Crystal  Symmetry  System  measured  Method  Remark  Result
LaRhGe  #129  -  -  r2SCAN+rVV10  -  ΔHf -0.93 eV per atom
HfPtSi  #44  -  -  MACE-MPA-0 (machine-learned potential)  -  θD from the mean sound velocity 291.4 K
CsKGaCl₅  #44  -  -  r2SCAN+D3(BJ)-ATM  -  volume 31.5 Å³ per atom
TiPtSi  #216  under 12 GPa  -  HSE06  -  theoretical E_gap 1.67 eV
vacancy-ordered double perovskite rubidium hexachloroplumbate  -  fixed Rb₂PoCl₆ cell  -  r²SCAN  without LO-TO splitting  highest phonon wavenumber at q = 0 (without LO–TO splitting) 274 1/cm
Nb₂Co₃Al  #65  -  -  r²SCAN  -  electronic DOS in a window of about ±0.2 eV centered on the Fermi energy 0.926 states/eV per atom
SrCa₂F₆  #162  +1.6% equibiaxial strain in (0001)  -  PET-OMat-S (machine-learned potential)  without LO-TO splitting  highest phonon wavenumber at q = 0 (without LO–TO splitting) 369 1/cm
Mo2WRu3Ni6  C2/m  -3.6% biaxial strain in the (001) plane  -  PET-OMat-S (machine-learned potential)  without LO-TO splitting  highest phonon wavenumber at q = 0 (without LO–TO splitting) 296 1/cm
Ir₃In₂Al  #123  +3.6% equibiaxial strain in (001)  -  r²SCAN  -  electronic DOS in a window of about ±0.2 eV centered on the Fermi energy 0.325 states/eV per atom; total energy per atom referenced to zero strain 30.29 meV/atom; average of the two in-plane principal stresses (tension taken as positive) 7.226 GPa
Pt (platinum)  -  uniaxial strain ∥ [001]: +3%  unstrained Pt (Fm-3m): volume 15.08 Å³/atom (diffraction)  WC  -  volume 15.2 Å³ per atom
Cd₂AgSn  #216  -  -  PET-OMAD-S (machine-learned potential)  -  frequency of the lowest Γ-point optical mode (negative values denote imaginary frequencies) 63.28 1/cm
TaMo₃  #129  -  -  LDA  -  electronic DOS in a window of about ±0.2 eV centered on the Fermi energy 0.454 states/eV per atom
BaLaAgS3  Cmcm  +1.5% uniaxial strain along [001]  -  DD-RSH-CAM  -  theoretical E_gap 3.19 eV
AcAg2BS4  I222  -  -  TPSS  -  theoretical E_gap 0.72 eV
Ca₂ZnTe₃  #164  -  -  HSE06  -  theoretical E_gap 1.50 eV
CaMgPO4F  C2/c  -  -  r²SCAN  without LO-TO splitting  highest phonon wavenumber at q = 0 (without LO–TO splitting) 1067 1/cm